With DFT-HSE06, we obtain for an intermetallic SrYGa4(100) slab (I-4m2) (8.4 Å film) a density of states within about 0.2 eV of the Fermi energy of 0.405 states/eV per atom.
With WC, we obtain for PtSi2 (platinum silicide) (Pnnm) a density of states within about 0.2 eV of the Fermi energy of 0.339 states/eV per atom.
With DFT-r2SCAN, we obtain for the Sb_Nb defect (site 1 of 2) in CN2Nb3 (R32) (1 in 24) a density of states within about 0.4 eV of the Fermi energy of 0.355 states/eV per atom.
With HSE12s, we obtain for the Sn_Sb defect in a sheet of BiSbSeTe2 (1 in 7) a calculated largest gap near E_F of 0.495 eV, a total spin magnetic moment of the cell of 1 Bohr magnetons and a maximum local spin moment of 0.173 Bohr magnetons.
With HSEsol, we obtain for Ra2LaOsO6 (radium lanthanum osmium oxide) (Fm-3m) (remark: not the ground state) a net spin moment of 0.30 μ_B/atom.
With DFT-HSE06, we obtain for an intermetallic Mg2Pd4AuBi(11-20) slab (R-3m) (9.1 Å film) a density of states within about 0.2 eV of the Fermi energy of 0.305 states/eV per atom.
With DFT-PBEsol, we obtain for a (110) slab of InNiSb (indium nickel antimonide) (F-43m) (10.9 Å film) a calculated E_g of 0.00 eV.
With MS-PBEl, we obtain for a (0001)-cut slab of intermetallic Rh2Co (about 13 Å thick ({111} on the underlying cubic axes)) a density of states within about 0.2 eV of the Fermi energy of 1.238 states/eV per atom, an electron spin polarization in an energy window around E_F of -6.81 % and a maximum local spin moment of 1.924 Bohr magnetons.
With DFT-r2SCAN, we obtain for Sn3Ge4Se2Te5 (Cm) a unit-cell parameter a of 7.863 Å, a cell length b of 4.243 Å, a unit cell dimension c of 24.51 Å and a conventional unit cell angle β of 98.37 deg.
Calculations on the Ir_Nb defect (6-fold site) in Nb3Si2 (niobium silicide) (P4/mbm) (1 in 18) with HISS yield a density of states within about 0.4 eV of the Fermi energy of 0.359 states/eV per atom.
With DFT-HSE06, we obtain for a (100) slab of YCuSb2 (yttrium copper antimonide) (P4/nmm) (10.6 Å film) a density of states within about 0.2 eV of the Fermi energy of 0.253 states/eV per atom.
With DFT-r2SCAN, we obtain for a (100) slab of SnGe2 (tin germanide) (I-4m2) (8.4 Å film, hydrogen-capped) a z_max − z_min of the non-H nuclei in the slab of 6.371 Å and a closest contact distance among atoms other than hydrogen of 2.443 Å.
With PBEsol+D3(BJ), we obtain for Zn substituting for B (site 2 of 2) in GaBP2 (P3m1) (1 in 8) (remark: doubtful: it includes the strain energy of another functional's geometry) a ΔE_sub of 0.04 eV.
Experiment gives O3S (P21/c) a = 6.2, b = 4.06, c = 9.31 Å (X-ray diffraction, on the paper's own axes). With r2SCAN+D3(BJ), we obtain for O3S (P21/c) a cell length b of 4.045 Å and a conventional unit cell angle β of 110.0 deg.
Calculations on ordered Mg0.5Hg0.25Zn0.25S (R3m) with DFT-HSE06 yield a unit-cell parameter a of 4.003 Å and a unit cell dimension c of 39.40 Å.
With DFT-PBEsol, we obtain for the N_C defect in HfZrC (hafnium zirconium carbide) (P3m1) (1 in 9) a ΔE_sub of -2.03 eV.